First-principles data

compound  space group  case  theory  remark  result  measured
Ge2Si3Sn2  R3m  -  r²SCAN  -  cell parameter a 4.123 angstrom; c lattice constant 70.80 angstrom; density ρ 4.463 g cm⁻³; mean nearest-neighbour (NN) spacing 2.459 angstrom  -
AgAl6NiPt2  P3m1  -  EAM (force field)  -  lowest q = 0 optical phonon frequency ν_opt (minus sign if imaginary) 15.87 cm-1  -
Cd3MgS2Te2  Pmm2  -1.6% biaxial strain in the (100) plane  BLYP+D3  -  volume 29 A^3/atom  -
Ag2Cd6Ga  P-3m1  -  r²SCAN  -  volume 20 A^3/atom  -
L12 Rh3Ta  -  -  PET-OMat-S (machine-learned potential)  -  volume 15 A^3/atom  volume = 14.38 Å³/atom (diffraction)
Ge3Si3Sn4  Imm2  (001)-plane biaxial strain: -4.5%  GFN1-xTB (tight binding)  -  volume 26 A^3/atom  -
MoN4Ta2W  P3m1  P = 8 GPa  PET-OMAD-S (machine-learned potential)  -  volume 10 A^3/atom  -
MgCu5  P-62m  -  HSE12  -  density of states within about 0.2 eV of the Fermi energy 0.211 states/eV per atom  -
Al2C2Ta  Immm  -  PBEsol  -  ΔHf 0.1 eV per atom  -
N4Nb2TaV  Pmm2  P = 6 GPa  PBEsol  -  volume 10 A^3/atom  -
Co4Ru3Sn2  P-3m1  -  HSE06  not the ground state  theoretical Eg 0.0 eV  -
defect chalcopyrite CdAl2Se4  I-4  -0.8% biaxial strain in the (001) plane  LDA  -  volume 24 A^3/atom  unstrained CdAl2Se4 (I-4): volume = 25.20 Å³/atom (diffraction)
AlFe3  Fm-3m  -1.2% uniaxial deformation along [111]  PBEsol+DMFT  -  theoretical Eg 0.0 eV  unstrained AlFe3 (Fm-3m): band gap = 0 eV (metallic, no gap)
Ag2Br2I2Zn  P1  -  GFN1-xTB (tight binding)  without LO-TO splitting  highest phonon wavenumber at q = 0 (without LO–TO splitting) 177 cm-1  -
Ge3La3Ru2  C2/m  -  PET-OMat-S (machine-learned potential)  without LO-TO splitting  highest phonon wavenumber at q = 0 (without LO–TO splitting) 285 cm-1  -
MgNa2Se4Si  I-42m  -  PET-OMat-S (machine-learned potential)  -  lowest q = 0 optical phonon frequency ν_opt (minus sign if imaginary) 56.38 cm-1  -
CrCo2Ge  P4/mmm  at 6 GPa  PBEsol  -  ΔV/V -2.473 %  -
La2O7Si2  C2/m  -  PBEsol  -  lowest q = 0 optical phonon frequency ν_opt (minus sign if imaginary) 49.48 cm-1  -
AgTi3  Pm-3m  -  BLYP  without LO-TO splitting  highest phonon wavenumber at q = 0 (without LO–TO splitting) 209 cm-1  -
BaBi4Ga2MgSr  Cm  -  PBEsol  doubtful  density of states within about 0.2 eV of the Fermi energy 0.239 states/eV per atom  -
YNi3B2  P6/mmm  -  PBEsol  -  C33 304.9 GPa; C44 124.3 GPa; ν_VRH 0.291; longitudinal sound speed in the polycrystalline material 6.782 km s⁻¹; speed of sound (shear waves, polycrystal) 3.679 km s⁻¹; θD^el 551.9 K  -
AlGa2P3  Cm  P = 2 GPa  GLLB-SC  doubtful  conduction-band effective mass 0.30 m_0  -
CdKLiSe2  C2/m  -  SevenNet-0 (machine-learned potential)  -  lowest q = 0 optical phonon frequency ν_opt (minus sign if imaginary) 36.97 cm-1  -
V3Nb2Al  P4/mmm  -  PET-OMat-S (machine-learned potential)  -  bulk elastic modulus 153 GPa  -
H-phase AlCTi2  -  -  vdW-DF-C09  -  density of states within about 0.2 eV of the Fermi energy 0.342 states/eV per atom  -
Nb4W2RuCu  R-3m  -  PBEsol  -  density of states within about 0.2 eV of the Fermi energy 0.590 states/eV per atom; GH 83.19 GPa; Young's modulus (Voigt–Reuss–Hill average) 222.8 GPa; C11 346.9 GPa; C12 183.7 GPa; C13 163.1 GPa  -
XeC2O4F2  C2/m  at 1.5 GPa  rVV10  -  conduction-band effective mass 2.05 m_0  -
IrSiZr  P21/m  -  PET-OMAD-S (machine-learned potential)  -  volume 16 A^3/atom  -
Al2SSe  P-6m2  -  r2SCAN+D3(BJ)  -  direction-averaged hole mass mh (harmonic mean) 0.598 m_0  -
Au4Ba3Sr  P3m1  -  PET-OMAD-S (machine-learned potential)  -  volume 38 A^3/atom  -
C4H6  C2/m  (001)-plane biaxial strain: -1.5%  r2SCAN+D3(BJ)  doubtful  conduction-band effective mass 0.66 m_0  -
Al6GaP8Sc  P3m1  -  PET-MAD-S 1.6 (machine-learned potential)  -  lowest q = 0 optical phonon frequency ν_opt (minus sign if imaginary) 15.15 cm-1  -